Calculations on farringtonite (magnesium orthophosphate) with optB88-vdW yield a lattice constant a of 5.112 Å, a lattice constant b of 8.254 Å, a lattice constant c of 8.879 Å and a cell angle β of 121.10 degrees. Experiment gives Mg3(PO4)2 (P21/c) a = 5.079 Å (298 K, powder XRD, on the paper's own axes).

With SCAN, we obtain for LiGaO2 (Pna21) a lattice constant a of 5.386 Å, a lattice constant b of 6.348 Å and a lattice constant c of 5.001 Å. In experiments on LiGaO2 (Pna21), a = 5.402, b = 6.372, c = 5.007 Å (orthorhombic wurtzite-like, 300 K, Pna21 setting, on the paper's own axes).

Calculations on trigonal Nb2Mn4O9 (P-3c1) with B3LYP yield a lattice constant a of 5.345 Å and a lattice constant c of 14.485 Å. In experiments on Nb2Mn4O9 (P-3c1), a = 5.326, c = 14.307 Å (synchrotron powder X-ray diffraction).

With vdW-DF-cx, we obtain for cubic Yb (ytterbium) (Fm-3m) a lattice constant a of 5.066 Å. Measurements on it find a = 5.46 Å (fcc, 298 K).

Calculations on zircon-type lutetium vanadate (I4_1/amd) with rVV10 yield a lattice constant a of 7.090 Å and a lattice constant c of 6.296 Å. When it is measured, a = 7, c = 6.21 Å (ZrSiO4 type).

With r2SCAN, we obtain for δ-caesium tin iodide a lattice constant a of 10.626 Å and a lattice constant c of 17.944 Å. Measurements on it find a = 10.35, b = 4.763, c = 17.684 Å (300 K, X-ray diffraction, on the paper's own axes).

Calculations on caesium nitrate-II with PBE+D3 yield a lattice constant a of 11.004 Å and a lattice constant c of 7.790 Å. Experiment gives it a = 10.95, c = 7.716 Å (II (trigonal), 298 K).

With BLYP, we obtain for full-Heusler GaNbNi2 a lattice constant a of 6.078 Å. Experiment gives it a = 5.958 Å (Cu2MnAl type).

Calculations on monoclinic V2ZnBa2O8 (P2_1/c) with rev-vdW-DF2 yield a lattice constant a of 7.890 Å, a lattice constant b of 16.143 Å, a lattice constant c of 6.178 Å and a cell angle β of 90.40 degrees.

Calculations on scheelite strontium tungsten oxide (I4_1/a) with revTPSS yield a lattice constant a of 5.446 Å and a lattice constant c of 11.946 Å. When SrWO4 (I41/a) is measured, a = 5.41, c = 11.92 Å (H0_4 type).

With AM05, we obtain for cubic HgCr2Se4 (mercury chromium selenide) (Fd-3m) a lattice constant a of 10.716 Å. Measurements on it find a = 10.753 Å (spinel, 298 K).

With r2SCAN0, we obtain for TbFeO3 (Pnma) a lattice constant a of 5.568 Å, a lattice constant b of 7.592 Å and a lattice constant c of 5.275 Å. When it is measured, a = 5.33, b = 5.6, c = 7.65 Å (orthorhombic perovskite, single crystal, 300 K, Pbnm setting, x-ray diffraction, on the paper's own axes).

With revPBE, we obtain for trigonal dilithium hexafluorozirconate a lattice constant a of 5.164 Å and a lattice constant c of 4.765 Å. Measurements on it find a = 4.98, c = 4.66 Å (diffraction).

Calculations on monoclinic Tl2Te (thallous telluride) (C2/c) with vdW-DF3-opt2 yield a lattice constant a of 15.843 Å, a lattice constant b of 9.014 Å, a lattice constant c of 31.367 Å and a cell angle β of 100.45 degrees.

With BLYP, we obtain for alpha-germanium(II) sulfide (remark: it relaxed far from the starting structure) a lattice constant a of 22.177 Å, a lattice constant b of 3.679 Å and a lattice constant c of 5.001 Å. In the lab, GeS (Pnma) shows a = 10.44, b = 3.65, c = 4.3 Å (diffraction, on the paper's own axes).

Calculations on monoclinic K4GeP4S12 (C2/c) with r2SCAN+D4 yield a lattice constant a of 12.087 Å, a lattice constant b of 7.813 Å, a lattice constant c of 23.236 Å and a cell angle β of 100.06 degrees.

Calculations on tetragonal NiLaO2 (P4/mmm) with HSE06+D3 yield a lattice constant a of 3.936 Å and a lattice constant c of 3.279 Å. When it is measured, a = 3.958, c = 3.363 Å (infinite-layer tetragonal, 300 K, powder XRD).

With LAK, we obtain for double perovskite lanthanum magnesium titanate a lattice constant a of 5.597 Å, a lattice constant b of 5.623 Å, a lattice constant c of 9.700 Å and a cell angle β of 125.17 degrees. When La2MgTiO6 (P21/c) is measured, a = 5.564 Å (powder XRD, on the paper's own axes).

With BLYP, we obtain for rhombohedral Sn2Na3ClF6 (R-3c) a lattice constant a of 5.888 Å and a lattice constant c of 46.869 Å. In the lab, Sn2Na3ClF6 (R-3c) shows a = 5.741, c = 43.503 Å (296 K, X-ray diffraction).

Calculations on cubic spinel cadmium indium oxide with PBEsol yield a lattice constant a of 9.188 Å. Measurements on it find a = 9.115 Å (spinel).

Calculations on rhombohedral Ir3La (R-3m) with optB88-vdW yield a lattice constant a of 5.415 Å and a lattice constant c of 26.732 Å. Measurements on it find a = 5.32, c = 26.34 Å (rhombohedral PuNi3 type, hexagonal setting, diffraction).

With MS2, we obtain for B33 NiZr (Cmcm) a lattice constant a of 3.272 Å, a lattice constant b of 9.944 Å and a lattice constant c of 4.022 Å. In experiments on it, a = 3.268, c = 4.101 Å (on the paper's own axes).

Calculations on BaMnF4 (Cmc21) with optB88-vdW yield a lattice constant a of 4.269 Å, a lattice constant b of 15.028 Å and a lattice constant c of 5.939 Å. In the lab, it shows a = 4.22, b = 15.1, c = 6 Å (255 K, diffraction, on the paper's own axes).

With BLYP, we obtain for perovskite samarium scandium oxide a lattice constant a of 5.856 Å, a lattice constant b of 8.123 Å and a lattice constant c of 5.596 Å. When it is measured, a = 5.758, b = 7.975, c = 5.531 Å (diffraction, on the paper's own axes).

With optB88-vdW, we obtain for tetragonal thallium monosulfide (I4/mcm) a lattice constant a of 7.852 Å and a lattice constant c of 6.956 Å. Measurements on it find a = 7.77, c = 6.79 Å (TlSe type, normal conditions).

With optB88-vdW, we obtain for diaspore (AlO(OH)) (Pnma) a lattice constant a of 9.485 Å, a lattice constant b of 2.864 Å and a lattice constant c of 4.419 Å. As measured, it has a = 9.425, b = 2.845, c = 4.401 Å (diffraction, on the paper's own axes).

Calculations on orthorhombic In2Te3 (indium sesquitelluride) (Imm2) with LAK yield a lattice constant a of 4.514 Å, a lattice constant b of 13.590 Å and a lattice constant c of 6.481 Å.

Calculations on tetragonal Na3PS4 (P-421c) with HSE06 yield a lattice constant a of 6.974 Å and a lattice constant c of 7.118 Å. Experimentally, it has a = 6.952, c = 7.076 Å (tetragonal, diffraction).

Calculations on defect chalcopyrite mercury selenogallate with vdW-DF2 yield a lattice constant a of 6.033 Å and a lattice constant c of 11.308 Å. As measured, HgGa2Se4 (I-4) has a = 5.715, c = 10.78 Å (defect chalcopyrite, 298 K).

With r2SCAN-L, we obtain for D88 pentatitanium trisilicide a lattice constant a of 7.436 Å and a lattice constant c of 5.111 Å. Experimentally, it has a = 7.465, c = 5.162 Å (Mn5Si3 type).

Calculations on β-NaFeO2-type zinc germanium dinitride with PBEsol yield a lattice constant a of 5.444 Å, a lattice constant b of 6.408 Å and a lattice constant c of 5.186 Å. Experimentally, it has a = 5.467, b = 6.446, c = 5.191 Å (powder XRD, on the paper's own axes).

Calculations on dolomite CaMg(CO3)2 (R-3) with HSEsol yield a lattice constant a of 4.777 Å and a lattice constant c of 15.843 Å. Measurements on it find a = 4.812 Å (dolomite, single crystal, X-ray diffraction).